Simulation summary

* Y$_2$MnSi$_2$ (C2/m, monoclinic): DFT-r2SCAN volume per atom 20 Å3/atom
* LaScCu4 (P6/mmm): r2SCAN+rVV10 volume per atom 18 Å3/atom
* TiNiCu (P4/nmm, tetragonal): DFT-r2SCAN volume per atom 13 Å3/atom
* Ti3NbN4 (Pm-3m): DFT-r2SCAN volume per atom 10 Å3/atom
* AgZnGaSe$_3$ (Cc, monoclinic): DFT-r2SCAN volume per atom 24 Å3/atom
* VNiB (Pnma, orthorhombic): DFT-r2SCAN volume per atom 9 Å3/atom
* Rh$_2$Si (Pnma, orthorhombic): DFT-r2SCAN volume per atom 13 Å3/atom
* Ca$_{15}$CdGe$_{16}$O$_{48}$ (Cm, monoclinic): r2SCANh volume per atom 10 Å3/atom
* Sb$_2$AsS$_2$ (C2/m, monoclinic): r2SCAN+D4 volume per atom 25 Å3/atom; vs lab value: volume = 24.04 Å³/atom (diffraction)
* Heusler Pd$_2$ZrIn, no spin: DFT-r2SCAN volume per atom 18 Å3/atom
* Ca$_5$Ti$_2$N$_6$ (C2/c, monoclinic): DFT-HSE06 volume per atom 16 Å3/atom
* rock-salt ThN (Fm-3m): DFT-PBEsol volume per atom 17 Å3/atom; vs lab value: volume = 17.01 Å³/atom (diffraction)
* Mg$_{16}$Sn$_{16}$As$_{15}$P$_{16}$N (C2, monoclinic): HSEsol volume per atom 25 Å3/atom
* chalcopyrite CdSiAs2 (I-42d): HSE06+D3 volume per atom 23 Å3/atom
* half-Heusler TiCoSb (F-43m): DFT-r2SCAN volume per atom 17 Å3/atom
* Rh$_3$Te$_8$ (R$\bar{3}$, rhombohedral): DFT-r2SCAN volume per atom 25 Å3/atom